First-principles data

ZrS2 [P63mc], sheet, 2 layers
functional: LDA
remark: doubtful
VBM depth below vacuum: 6.50 eV
measured: ZrS2 (P-3m1): ionisation energy = 6.9 eV (single crystal, (001) face, photoemission threshold)